Calculated properties

Formula; Symmetry; Case; Method; Remark; Result; experiment
Cr11WSi24; F222, #22; -; DFT-r2SCAN; -; bulk modulus K 217 GPa; -
La3SbO; Pm-3m; -; r2SCAN+rVV10; -; volume 25.2 Å³ per atom; -
Sc2MnO4; Fd-3m, #227; -; r2SCAN+U, with HSE06's ε∞; -; top of the phonon spectrum at Γ with the LO–TO correction applied 684 cm⁻¹; -
LaPdSn; Pnma; (210) surface; r2SCAN+rVV10; -; surface formation energy 1.15 J m-2; -
(100) InTi3B surface; Pm-3m, #221; -; DFT-r2SCAN; on the Ti2B side of (100), with the saddle 0.25 eV below the gas; dissociative adsorption barrier of gas-phase H2 (r2SCAN) 0 eV; -
(021) SnAg2Te2S surface; Cc, #9; -; DFT-r2SCAN; -; surface formation energy 0.29 J m-2; -
(102) Ga4GeSb2Se surface; I-42m, #121; -; the study of adsorption in HSE06+D4 (starting from r2SCAN+rVV10's structures); -; CO adsorption energy (HSE06+D4) -0.44 eV; -
(001) GaZn3Ca2 surface; Cm, #8; -; DFT-r2SCAN; -; molecular CH4 adsorption energy (DFT, r2SCAN) -0.16 eV; -
(10-17) α-iron(III) oxide surface; R-3c, #167; -; r2SCAN+U; -; surface formation energy 1.51 J m-2; Fe2O3 (haematite, R-3c): mean surface energy = 1.357 J/m² (surface free energy in vacuo)
ZnCd2Te2Se; Cmc21, #36; interstitial Cl atom (Cl_i); r2SCAN+rVV10; with the framework broken; Cl binding energy (one added atom) -0.42 eV; -
CdHgTeS; R3m, #160; carriers: electrons; DFT-HSE06; -; min[E_CB2(k) − E_CB1(k)] near the conduction band edge (HSE06, no SOC, up to 5 eV) 1.86 eV; -
thiogallate-type cadmium aluminum selenide; -; -; r2SCAN+rVV10; -; volume 25.5 Å³ per atom; volume = 25.20 Å³/atom (diffraction)
In3CuP2Te2; P-4m2, #115; -; DFT-HSE06; -; net magnetization 0.00 μB per atom; -
BaCs4I6; R-3c, #167; -; DFT-HSE06; -; computed min. direct gap 4.92 eV; -
YZrN2; R-3m; neutral N vacancy; DFT-r2SCAN; -; M_tot(with vacancy) − M_tot(pristine) 0.00 μ_B; -
ZnCu2SiSe2S2; P1, #1; -; r2SCAN, without spin-orbit coupling, over all directions; -; effective mass of electrons 0.20 mₑ; -
(213) ZnIr3Sc4 surface; I4/mmm, #139; -; DFT-r2SCAN; -; vacuum work function 3.37 eV; -
Ir4Cu3CaO12; Im-3, #204; -; DFT-r2SCAN; -; "D_calc 9.54 g/cm^3; signed distance to the hull of all other phases (positive above) 61 meV per atom; E_coh 4.89 eV per atom; DOS at the Fermi level 0.34 per eV per atom"; -
AlCr4S8; F-43m; -; DFT-r2SCAN; -; volume 18.5 Å³ per atom; -
(130) CdTmCsSe3 surface; Cmcm, #63; -; r2SCAN+rVV10; -; surface formation energy 0.45 J m-2; -
Cd4TeSe2S; I-42m; -; DFT-HSE06; -; net magnetization 0.00 μB per atom; -
Al3Co4Fe; Im-3m, #229; -; DFT-r2SCAN; -; "maximum on-site magnetic moment 2.85 μ_B; Js 0.65 T; absolute DOS spin polarization at EF 98 %; ferromagnetic stabilization energy relative to the lowest competing magnetic order 52 meV per magnetic atom"; -
CoSc3C4; Immm, #71; -; DFT-r2SCAN; -; "D_calc 4.55 g/cm^3; signed distance to the hull of all other phases (positive above) -50 meV per atom; E_coh 6.43 eV per atom; DOS at the Fermi level 0.31 per eV per atom"; -
(111) Pd6Fe surface; C2/m, #12; slab: large; learned potential, on a structure that it relaxed and DFT didn't; -; ML-potential ΔE_ads(CO) on the ML-relaxed, not DFT-relaxed, structure -1.676 eV; -